| compound | symmetry | case | functional | result | experiment |
|---|---|---|---|---|---|
| BaBe2(PO4)2 | C2/c, monoclinic | - | r2SCAN | ΔHf -2.87 eV atom⁻¹ | - |
| LiTl | Pm-3m, cubic | - | r2SCAN | ΔHf -0.25 eV atom⁻¹ | formation enthalpy -53.55 kJ/mol (293 K, quoted from Kubaschewski) |
| double perovskite Ba2CaTeO6 | - | - | r²SCAN+rVV10 | crystallographic density Dx 6.08 g/cm3; decomposition energy (negative if stable) -99 meV per atom; cohesive energy 5.34 eV atom⁻¹ | density 6.04 g/cm³ (perovskite-type, X-ray density) |
| K2CoIO6 | I4/mmm, tetragonal | - | r²SCAN+rVV10 | magnetization M 0.00 μB per atom | - |
| HgPt4S5 | C2/c, monoclinic | - | r²SCAN+rVV10 | ΔHf -0.45 eV atom⁻¹ | - |
| MnNiAsP | P3m1, trigonal | - | r2SCAN | Fermi velocity (RMS average) 5.30 10⁵ m/s | - |
| NaHgSb | Pnma, orthorhombic | - | r²SCAN+rVV10 | volume per atom 29.7 A^3/atom | - |
| Th2AsO3 | I4/mmm, tetragonal | - | r2SCAN | calculated bandgap energy 0.57 eV | - |
| NaCu4S4 | P-3m1, trigonal | - | r²SCAN+rVV10 | spectral width of the transparent region above the lowest plasmon frequency 0.63 eV; energy width of the hyperbolic regime 0.68 eV; CIELAB chroma C*ab 12; lightness in CIE L*a*b* colour space 51; redness (a*) -4; CIE 1976 colour parameter b* -12 | - |
| Mg2Pd | Pnma | - | PBE | crystallographic density Dx 4.77 g/cm3; decomposition energy (negative if stable) 11 meV per atom; cohesive energy 2.76 eV atom⁻¹; N(EF) 0.37 per eV per atom | - |
| Li2GaBi | Fm-3m, cubic | - | r²SCAN+rVV10 | volume per atom 19.7 A^3/atom | - |
| BaNiP | P6_3/mmc, hexagonal | element: Ni | r²SCAN, with a core hole | mean Ni 2p3/2 core-level binding energy from core-hole calculations 851.95 eV; range of Ni 2p3/2 core-level binding energies across sites 0.00 eV | - |